Calculated properties

## Zr2TiAu (P4/mmm), under biaxial strain of +1.6% in the (100) plane
r²SCAN results
remark: without LO-TO splitting
ω_max(Γ): 228 cm^-1

## Mn2GaSi (P4/mmm), on the lattice of Mn2AlSi
r²SCAN results
remark: doubtful: the cells may be in different spin or electronic states, so their differences needn't come from the stated change
lowest zone-center optical phonon frequency (negative if imaginary): 171.8 cm^-1

## PbSiGe2 (Pmm2)
HISS results
density of states within about 0.2 eV of the Fermi energy: 0.008 states/eV per atom

## Al6P5As (P3m1)
GGA-PBEsol results
isotropic aggregate VS: 4.140 km s⁻¹
Debye temperature ΘD from the average sound velocity: 498.1 K

## Mg2Cd2S3Se (P3m1)
WC results
calculated bandgap: 1.30 eV

## CrAg8 (I4/mmm)
optB88-vdW results
calculated bandgap: 0.00 eV

## Ta2Mn3Si (R-3m)
WC results
magnetic moment per atom: 0.45 Bohr magnetons per atom

## BaSr2MgSi2O8 (P-3m1)
r²SCAN results
mean atomic volume: 13.1 Å^3/atom

## 1T-TiS2 (P-3m1), +1.2% shear, axes [1-100] and [11-20]
HSE06+D3(BJ) results
lowest zone-center optical phonon frequency (negative if imaginary): 148.8 cm^-1

## WMoGe4 (Cmmm)
LDA results
density of states within about 0.2 eV of the Fermi energy: 0.258 states/eV per atom

## B4N2AsP (Pm), P = 3 GPa
SevenNet-0 (machine-learned potential) results
remark: doubtful: it relaxed to a cell whose proportions differ from the given one's by over 8%; without LO-TO splitting
ω_max(Γ): 1090 cm^-1

## HfNb3CN3 (P3m1), on the lattice of HfZr3CN3
r²SCAN results
calculated bandgap: 0.00 eV

## TaAsO5 (P4/n)
r2SCAN+D3(BJ)-ATM results
mean atomic volume: 12.3 Å^3/atom

## NbAs (I41md), under biaxial strain of +2.4% in the (100) plane
rev-vdW-DF2 results
lowest zone-center optical phonon frequency (negative if imaginary): 137.0 cm^-1

## Ir3Ru (Pm-3m)
HSE results
calculated bandgap: 0.00 eV

## AlNbO4 (Pnc2)
HISS results
calculated Eg (direct): 5.909 eV

## KO (P-62m)
r²SCAN results
remark: without LO-TO splitting
ω_max(Γ): 856 cm^-1
observed: KO (Cmce): highest zone-centre phonon = 762 cm⁻¹ (powder, Raman)

## YNbSe4 (C2/c), under biaxial strain of -1% in the (010) plane
r²SCAN results
lowest zone-center optical phonon frequency (negative if imaginary): 55.17 cm^-1

## Li2SnI4 (C2/m)
r²SCAN results
lattice parameter a: 14.91 Å
b lattice parameter: 4.656 Å
lattice parameter c: 7.768 Å
calculated density: 4.055 g cm⁻³
mean nearest-neighbour (NN) spacing: 2.818 Å
angle β between the conventional lattice vectors a and c: 103.5 degrees

## LaPd4Ag2 (I4/mmm)
GGA-PBEsol results
lowest zone-center optical phonon frequency (negative if imaginary): 63.58 cm^-1
phonon-limited in-plane resistivity ρab at 300 K: 17.93 μΩ-cm
e-ph resistivity at 300 K (I ∥ c): 18.96 μΩ-cm
EPC constant λ: 0.220
electron mean free path at 300 K: 11.39 nm

## Li2ScAlO4 (I-42m)
LDA results
mean atomic volume: 10.6 Å^3/atom

## BaLuO6I (P312), ε_biax = +3% in the (0001) plane, all other strains zero
PBEsol+D3(BJ) results
calculated Eg (direct): 1.661 eV

## TiZrV2Si2 (I4mm)
r²SCAN results
formation energy from the elements: -0.73 eV per atom

## CdSiPBi (I212121), -1.2% uniaxial deformation along [010]
r²SCAN results
remark: doubtful: the gap is so narrow that the bands may be crossed or inverted
calculated Eg (direct): 0.097 eV